- NbSbO5 in C2, temperature: 300: Boltzmann equation in PET-MAD, on a structure that the potential relaxed and DFT didn't coherence fraction κC/κL at 300 K (MLIP, BTE) 3.00 %, MLIP-BTE ratio of four-phonon to total scattering for heat-conducting modes at T = 300 K 3.0 %, phonon MFP at 50% of cumulative κL at 300 K from the Boltzmann transport equation with an MLIP 46.7 nm, a-axis lattice thermal conductivity at 300 K (BTE, machine-learned potential) 8.55 W/(m·K), lattice thermal conductivity along the b axis at 300 K from the Boltzmann transport equation with a machine-learning potential 11.07 W/(m·K), lattice thermal conductivity κL in the c direction at 300 K from the phonon BTE with a machine learning interatomic potential 12.62 W/(m·K)
- Sr2LaTa3O11 in Pn-3: PBE0 atomic volume 13.8 Å³ per atom; vs measured: Sr2LaTa3O11 (Immm): volume = 13.71 Å³/atom (diffraction)
- ReAlSi in I4mm, #107: HSE06 hybrid DFT magnetization M 0.00 μB per atom
- SiClF₃ in R3m, #160: r2SCAN+rVV10 volumetric mass density 2.22 g/cc, energy above the convex hull of competing phases 16 meV atom⁻¹, crystal binding energy relative to isolated atoms 4.67 eV per atom
- Hg₃SnF₆ in C2/m, #12: B3LYP magnetization M 0.00 μB per atom
- HfSiTe in P4/nmm: r2SCAN+D4 magnetization M 0.00 μB per atom
- Mg₉Ag₆Sb₈ in F4̄3m, #216: Meep, on r2SCAN with the gap of HSE06 wire grid polarizer contrast ratio at 365 nm 50.3 dB, pass-axis transmittance of the wire grid at 365 nm 58 %
- HgBe3I8 in Cc: r2SCAN meta-GGA compression modulus 1 GPa
- Zr2CBr2 in P-3m1: r2SCAN+D4 compression modulus 49 GPa
- BaTaO₃ in Pm3̄m, #221, spin-orbit: if heavy: Ziman's formula (on r2SCAN's electron-phonon coupling, with PBEsol's spin-orbit correction) d ln ρe-ph/dT at T = 300 K (r2SCAN, SOC-corrected where applicable) 0.487 % per K
- ZnSi₄C₄ in P3̄m1, #164: r2SCAN meta-GGA formation energy -0.08 eV per atom
- orthorhombic SnWO₄: r2SCAN meta-GGA lattice thermal conductivity along the most conductive direction at 300 K (BTE, r2SCAN) 1.90 W/(m·K)
- Sm6ReO12 in P21/c: r2SCAN meta-GGA (remark: 4f moments left out; the magnetic order is undecided) magnetization M 0.05 μB per atom
- CaBeGe in I4₁md, #109: r2SCAN meta-GGA magnetization M 0.00 μB per atom
- NiPtCr₂O₆ in R3, #146, (011̄2) surface plane: r2SCAN+U (remark: may be polar) surface energy γ 1.66 J m-2
- SrWO₄ in I4₁/amd, #141: HSE06 hybrid DFT calculated Eg (direct) 6.15 eV